Simulation summary

Calculations on TiV3C3 (R3m) (-3% biaxial strain in the (0001) plane) with r²SCAN yield an average volume per atom of 9.8 Å³/atom.
Calculations on Ag2Tl2SeS (Pmma, orthorhombic) with MACE-MPA-0 (machine-learned potential) yield an average volume per atom of 25.5 Å³/atom.
With HSE06, we obtain for NbIr2Co (P4/mmm) an average volume per atom of 13.7 Å³/atom.
Calculations on Sn2InNi4Sb (Pmm2, orthorhombic) with HSE06 yield an average volume per atom of 16.1 Å³/atom.
Calculations on PbTlIBr2 (Cmc21, orthorhombic) with PBEsol yield an average volume per atom of 35.5 Å³/atom.
With PET-OMat-S (machine-learned potential), we obtain for UNa4O5 (I4/m, tetragonal) an average volume per atom of 13.7 Å³/atom.
Calculations on Ga5Y4Ge (C2/m, monoclinic) with PET-MAD-S 1.6 (machine-learned potential) yield an average volume per atom of 21.5 Å³/atom.
With PBEsol, we obtain for AlGa3In2As6 (P1, triclinic) (C2 order with 43% unlike pairs) an average volume per atom of 24.5 Å³/atom.
Calculations on GaInSTe (Ima2, orthorhombic) (at 4.5 GPa) with PET-OMat-S (machine-learned potential) yield an average volume per atom of 24.3 Å³/atom.
Calculations on VSrO2H (P4/mmm, tetragonal) with SevenNet-l3i5 (machine-learned potential) yield an average volume per atom of 12.0 Å³/atom.
With PET-OMAD-S (machine-learned potential), we obtain for SrCaSnGeSe4 (P1) an average volume per atom of 26.8 Å³/atom.
With r²SCAN, we obtain for YCd2 (Cmcm) an average volume per atom of 24.0 Å³/atom. Experimentally, YCd2 (P-3m1) has a volume of 24.09 Å³/atom (diffraction).
Calculations on P2S2Se (Immm, orthorhombic) with r²SCAN yield an average volume per atom of 18.6 Å³/atom.
Calculations on TiSnBa2O6 (P4/mmm, tetragonal) (started as P4/mmm) with WC yield an average volume per atom of 13.5 Å³/atom.
Calculations on PbZnCu2S4 (P-42m, tetragonal) with PET-OMAD-S (machine-learned potential) yield an average volume per atom of 20.2 Å³/atom.
Calculations on RhV7 (I4/mmm, tetragonal) (-2% biaxial strain in the (001) plane) with r²SCAN yield an average volume per atom of 12.9 Å³/atom.
Calculations on MgCd4STe4 (I-4m2) with r²SCAN yield an average volume per atom of 32.8 Å³/atom.
With HSE06, we obtain for PdZrSc2 (P4/mmm, tetragonal) an average volume per atom of 20.9 Å³/atom.
Calculations on Mo3Mn5 (P4/mmm) with PET-OMat-S (machine-learned potential) yield an average volume per atom of 13.0 Å³/atom.
Calculations on Ag2YbLiP2 (P-3m1, trigonal) with PET-OMat-S (machine-learned potential) yield an average volume per atom of 17.3 Å³/atom.
With PET-OMat-S (machine-learned potential), we obtain for CuCNS (P63mc, hexagonal) (-1.6% uniaxial strain along [1-100]) an average volume per atom of 17.4 Å³/atom. Experimentally, unstrained CuCNS (Pbca) has a volume of 16.53 Å³/atom (diffraction).
With PET-OMAD-S (machine-learned potential), we obtain for kesterite-type SnCu2MgSe4 an average volume per atom of 23.6 Å³/atom.
Calculations on CrCu2Cl6 (R3, rhombohedral) with optPBE-vdW yield an average volume per atom of 22.2 Å³/atom.
Calculations on BaTiO3 (I4/m) with r²SCAN yield an average volume per atom of 15.3 Å³/atom. Experimentally, BaTiO3 (R3m) has a volume of 12.83 Å³/atom (diffraction).